Calculated properties

DFT (PBEsol) gives Hg2Sn2S3Te (Cm) an atomic volume of 24.3 Å3/atom. DFT (LDA) predicts that Ta<sub>4</sub>V<sub>5</sub> (P-3m1) has a N(E) within ~0.2 eV of E<sub>F</sub> of 1.629 states/eV per atom. DFT (LDA) predicts that Ti<sub>3</sub>Cu (Pm-3m) (in the unit cell of Zr<sub>3</sub>Cu) has a calculated E<sub>gap</sub> of 0.00 eV. HSE06+D3(BJ) predicts that HfZrS2Se2 (P2/m) has a calculated E<sub>gap</sub> of 1.15 eV. PET-OMat-S (machine-learned potential) predicts that Li2NiBr5 (Cm) (+1.6% biaxial strain in the (010) plane, other dimensions held) has an E<sub>strain</sub> of 1.042 meV atom⁻¹ and a mean in-plane normal stress in the tension-positive convention of 0.359 GPa. DFT (r2SCAN) gives LaLuO<sub>3</sub> (P3m1) (biaxial ε<sub>∥</sub> = -0.8%, (11-20) plane) an atomic volume of 14.5 Å3/atom. As measured, K2O (Fm-3m) has a volume of 22.22 Å³/atom (diffraction). BEEF-vdW gives K<sub>2</sub>O (Pnma) an atomic volume of 22.0 Å3/atom. PET-OMat-S (machine-learned potential) predicts that Hf<sub>3</sub>Pt (Pm-3n) (remark: without LO-TO splitting) has a top zone-centre optical mode of 206 cm⁻¹. DFT (r2SCAN) gives RbSrSb (P6<sub>3</sub>/mmc) a m<sub>h</sub>* (harmonic average over directions) of 0.192 m0, a G<sub>VRH</sub> of 18.00 GPa, a VRH Young's modulus of 43.77 GPa, an elastic stiffness coefficient c<sub>11</sub> of 52.19 GPa and an elastic stiffness coefficient c<sub>12</sub> of 18.89 GPa. DFT (r2SCAN) gives Co<sub>2</sub>PtAl<sub>4</sub> (Imm2) an a of 2.783 Å, a unit-cell parameter b of 3.552 Å, a c-axis lattice parameter of 18.72 Å, a density ρ of 7.553 g/cm³ and an avg. NN distance r<sub>NN</sub> of 2.467 Å. GW (G0W0@r2SCAN) predicts that C<sub>10</sub>H<sub>12</sub>N<sub>2</sub> (P2<sub>1</sub>/c) (external pressure of 0.5 GPa) has a calculated E<sub>g</sub> (direct) of 6.401 eV. DFT (PBEsol) gives hexagonal Gd<sub>2</sub>O<sub>3</sub> (biaxial ε<sub>∥</sub> = +1.6%, (11-20) plane) a magnetic moment per atom of 2.80 μB/atom.